With WC, we obtain for Ge1 Mn1 Sr1 (space group P4/nmm) a net spin moment of 0.72 μB per atom.

With r2SCAN, we obtain for MnFeNi4 (space group Pmmm) a net spin moment of 1.52 μB per atom.

With BEEF-vdW, we obtain for Fe3 In4 Ru1 Sc4 (space group Imm2) a net spin moment of 0.26 μB per atom.

With r2SCAN, we obtain for Fe1 Ir2 Mg3 (space group P4/mmm) (remark: not the ground state) a net spin moment of 0.52 μB per atom.

With PBEsol+SOC, we obtain for Eu1 F1 Li1 S1 (space group P4/nmm) a net spin moment of 1.74 μB per atom.

With vdW-DF, we obtain for MnFeZn4 (space group P4/mmm) (+1.6% uniaxial strain along [100], other dimensions held) a net spin moment of 0.90 μB per atom.

With r2SCAN, we obtain for Dy2CuAu (space group Fm-3m) a net spin moment of 2.42 μB per atom.

With HISS, we obtain for Mo1 Si6 Zr1 (space group P4/mmm) (in the unit cell of ZrMoAl6) a net spin moment of 0.10 μB per atom.

With PBEsol+SOC, we obtain for Cu1 Gd1 O2 (space group P6_3/mmc) (-3% (0001) biaxial strain) a net spin moment of 1.74 μB per atom.

Calculations on Gd3AlC (space group Pm-3m) (-2.4% biaxial strain in the (001) plane) with PBEsol+U yield a net spin moment of 4.27 μB per atom.

Calculations on Fe1 Sb2 (space group I4/mcm) with BLYP yield a net spin moment of 0.79 μB per atom.

With WC, we obtain for Co1 Mn2 Sn1 (space group F-43m) (-1% (111) biaxial strain) (remark: doubtful: the run may have ended in a false, metastable or unconverged electronic or spin state) a net spin moment of 1.87 μB per atom. Experiment gives unstrained Co1 Mn2 Sn1 (F-43m) a saturation moment per atom of 0.745 μB (polycrystal, 5 K, SQUID).